{"formula": "YFe6Sn6", "sg": "P6/mmm", "xc": "r²SCAN", "cell volume per atom [Å3/atom]": 17.5, "experiment": "YFe6Sn6 (Cmcm): volume = 17.15 Å³/atom (diffraction)"}
{"formula": "Sr5Rh2Ag2", "sg": "Cmce", "xc": "r²SCAN", "cell volume per atom [Å3/atom]": 30.2}
{"formula": "Y₅Ga₂Al", "sg": "No. 140", "xc": "r²SCAN", "cell volume per atom [Å3/atom]": 26.4}
{"formula": "Sm₄Si₂O₇S₃", "sg": "No. 141", "xc": "r²SCAN", "cell volume per atom [Å3/atom]": 15.3, "experiment": "volume = 15.25 Å³/atom (diffraction)"}